crystal, symmetry, system, functional, result, experiment
HfN, F-43m, -1.2% biaxial strain in the (001) plane, PET-MAD-S 1.6 (machine-learned potential), volume 14.5 A^3/atom, unstrained HfN (Fm-3m): volume = 11.53 Å³/atom (diffraction)
ordered Sc0.5In0.5N, P4/mmm, +0.5% uniaxial strain along [001], GW (G0W0@PBE), calculated energy band gap 1.37 eV, -
AlBNP, P3m1, -2% biaxial strain in the (0001) plane, DFT (PBE), "lowest zone-center optical phonon frequency (negative if imaginary) 186.0 1/cm; orientationally averaged electronic relative permittivity εr,∞ 7.393; zero-frequency electronic refractive index (directional average) 2.719", -
Cu3Co intermetallic, Cmmm, on the lattice of Fe3Co, DFT (PBE), magnetization M 0.37 Bohr magnetons per atom, -